First-principles data

compound & symmetry & system & method & remark & result & measured \\
\hline
orthorhombic TaLi$_3$O$_4$ & Pmn2$_1$, orthorhombic & - & DD-PBE0 & - & calculated band gap 8.29 eV & TaLi3O4 (alloy, Fm-3m): band gap = 4.65 eV \\
tetragonal BiTi$_2$Hf$_2$Sb & I4mm, tetragonal & (100) face, t$_{film}$ = 5.9 Å & HSE06 & - & calculated band gap 0.00 eV & - \\
orthorhombic ZnMg$_2$S$_2$Se & Cmc2$_1$, orthorhombic & - & SCAN+rVV10 & doubtful: it includes the strain energy of another functional's geometry & energy of formation -1.37 eV per atom & - \\
orthorhombic Ga$_5$N$_2$P$_3$ & Imm2, orthorhombic & - & HSEsol & - & calculated band gap 0.78 eV & - \\
rhombohedral Al$_2$Ti$_5$C$_2$N & R$\bar{3}$m, rhombohedral & Nb-on-Ti substitution (Nb$_{Ti}$) (next to 3 C), 1 out of 20 & PBEsol & - & density of states within about 0.4 eV of the Fermi level 0.380 states/eV per atom & - \\
CuAu$_2$Ta & - & slab model of the (110) surface, ~8 Å thick, outermost Au replaced by Li & HSE06 & - & calculated band gap 0.00 eV & - \\
Ga2Si2O7 & C2/m & (110) surface, 4.8 Å film & r2SCAN & - & ionization potential 8.14 eV & - \\
tetragonal Al$_5$NiPd$_4$ & P4/mmm, tetragonal & - & PBEsol & - & elastic constant C33 209.4 GPa; elastic constant C44 96.50 GPa; Poisson's ratio (Hill average) 0.342; longitudinal speed of sound in a polycrystal 5.781 km/s; transverse speed of sound in a polycrystal 2.831 km/s; elastic Debye temperature 396.4 K & - \\
hexagonal Al$_5$PdY$_3$ & P$\bar{6}$2m, hexagonal & (10$\bar{1}$0) face, t$_{film}$ = 12.1 Å & HSE06 & - & calculated band gap 0.00 eV & - \\
rhombohedral Al$_3$InP$_2$Sb$_2$ & R3m, rhombohedral & (11$\bar{2}$0) face, t$_{film}$ = 6.3 Å & HSE06 & - & ionization potential 5.50 eV & - \\
tetragonal Ru$_2$CaAs$_2$ & I4/mmm, tetragonal & - & r2SCAN & - & lattice constant a 4.183 Å; lattice constant c 10.37 Å; density 7.179 g/cm³; mean distance to the nearest neighbour 2.585 Å; shortest distance between two atoms 2.414 Å & - \\
tetragonal GdTe$_2$ & P4/nmm, tetragonal & - & MACE-MPA-0 (machine-learned potential) & - & volume 29.5 Å³ per atom & - \\
tetragonal Ir$_3$Fe & P4/mmm, tetragonal & - & LDA & - & density of states within about 0.4 eV of the Fermi level 1.100 states/eV per atom; largest spin moment on one atom 2.197 μB & - \\
monoclinic Sn$_2$BaRb$_2$Se$_4$ & C2/m, monoclinic & (100) face, t$_{film}$ = 8.1 Å & TASK & - & electron affinity 2.38 eV & - \\
hexagonal Sn$_3$Y$_{10}$As$_3$ & P$\bar{6}$2m, hexagonal & neutral vacant Sn site (Va$_{Sn}$), 32-atom supercell, referenced to the pure elements & PBEsol & - & defect formation energy 3.40 eV & - \\
orthorhombic AgPtY & Cmcm, orthorhombic & (010) face, t$_{film}$ = 9.5 Å & PBEsol & - & density of states within about 0.2 eV of the Fermi level 0.451 states/eV per atom & - \\
ZnSe & R3m & (11-20) surface, 4.0 Å film & LDA & - & electron affinity 3.34 eV & ZnSe (F-43m): electron affinity = 4.09 eV (300 K) \\
triclinic In$_4$Al$_2$PAs$_5$ & P1, triclinic & - & PET-OMAD-S+D3(BJ) (machine-learned potential) & - & shear modulus (Hill average) 28.07 GPa; Young's modulus (Hill average) 73.53 GPa; highest zone-centre vibration of the computed cell 408.9 cm⁻¹; energy of mixing from In6PAs5 and Al6PAs5 in the R3 structure 3.239 meV/atom; Poisson's ratio (Hill average) 0.310; Vickers hardness (empirical estimate) 4.238 GPa & - \\
tetragonal NbCrCN & P4/mmm, tetragonal & H-on-N substitution (H$_{N}$), 1 out of 8 & BEEF-vdW & - & density of states within about 0.4 eV of the Fermi level 0.384 states/eV per atom; net spin moment of the cell 0.002 μB; largest spin moment on one atom 2.555 μB & - \\
orthorhombic BiCuPd$_{14}$ & Amm2, orthorhombic & neutral vacant Pd site (Va$_{Pd}$) (site 3 of 7), 32 atoms/cell & optB86b-vdW & - & density of states within about 0.4 eV of the Fermi level 1.336 states/eV per atom & - \\
L10 NiFe & P4/mmm & - & r2SCAN+rVV10 & - & density of states within about 0.4 eV of the Fermi level 0.617 states/eV per atom; spin polarisation near the Fermi level -56.55 %; largest spin moment on one atom 2.939 μB & Fe0.5Ni0.5 (alloy, Fm-3m): ordered moment = 2.6 μB (for Fe, neutron diffraction and magnetometry) \\
tetragonal Mn$_4$WTi$_5$ & P4/mmm, tetragonal & - & MACE-MPA-0 (machine-learned potential) & - & lowest optical phonon at the zone centre (negative if imaginary) 48.01 cm⁻¹ & - \\
monoclinic Sn$_2$Ag$_8$Mg & C2/m, monoclinic & - & WC & - & density of states within about 0.4 eV of the Fermi level 0.275 states/eV per atom & - \\
trigonal Al$_2$GaN$_2$P & P3m1, trigonal & (11$\bar{2}$0) face, t$_{film}$ = 10.0 Å & r2SCAN & - & calculated smallest direct gap 0.611 eV & - \\
tetragonal ZnAg$_4$Sc$_5$ & P4/mmm, tetragonal & (110) face, t$_{film}$ = 9.5 Å & PBEsol & - & density of states within about 0.2 eV of the Fermi level 1.097 states/eV per atom & - \\
monoclinic AuNb$_4$ & C2/m, monoclinic & (100) face, t$_{film}$ = 6.7 Å & HSEsol & - & density of states within about 0.2 eV of the Fermi level 1.115 states/eV per atom & - \\
monoclinic Nb$_3$Hf$_4$C$_7$ & C2/m, monoclinic & - & r2SCAN & - & energy of formation -1.00 eV per atom & - \\
rutile VO2 & P42/mnm & (100) surface, 9.1 Å film & LDA & doubtful & work function 6.12 eV & VO2 (P21/c): work function = 4.81 eV \\
AlCoCl$_6$ & - & neutral vacant Al site (Va$_{Al}$) in a sheet, 32 atoms/cell & r2SCAN+rVV10 & doubtful: the run may have ended in a false, metastable or unconverged electronic or spin state & electron affinity 7.30 eV & - \\
LaAuSTe & Pbcm & I substituting for S, 1 in 8 & r2SCAN+D3(BJ) & - & substitution energy 1.52 eV & - \\
rhombohedral Co$_2$Fe$_2$Mn$_3$ & R$\bar{3}$m, rhombohedral & - & MACE-MPA-0 (machine-learned potential) & - & bulk modulus 141 GPa & - \\
monoclinic LaKGeSe$_4$ & P2$_1$, monoclinic & neutral vacant Se site (Va$_{Se}$) (site 2 of 4), 28-atom supercell, referenced to the pure elements & r2SCAN & - & defect formation energy 1.55 eV & - \\